{"compound": "rhombohedral Y3Sc4N7", "space_group": "R-3m", "system": "ordering with R-3m symmetry, 43% of pairs unlike", "method": "PET-MAD-S 1.6 (machine-learned potential)", "volume per atom [Å³ per atom]": 12.7}
{"compound": "cubic SiO2", "space_group": "P213", "system": "uniaxially strained by -1.2% along [110]", "method": "BKS (force field)", "volume per atom [Å³ per atom]": 13.9, "experiment": "unstrained SiO2 (P213): volume = 15.29 Å³/atom (diffraction)"}
{"compound": "Ge2InGaTe5", "space_group": "R3m", "method": "PET-OMat-S (machine-learned potential)", "remark": "doubtful: it includes the strain energy of another functional's geometry", "ΔEf [eV atom⁻¹]": -0.16}
{"compound": "rhombohedral ScInAl2O6", "space_group": "R3", "system": "-1% (0001) biaxial strain", "method": "PET-OMAD-S (machine-learned potential)", "volume per atom [Å³ per atom]": 9.9}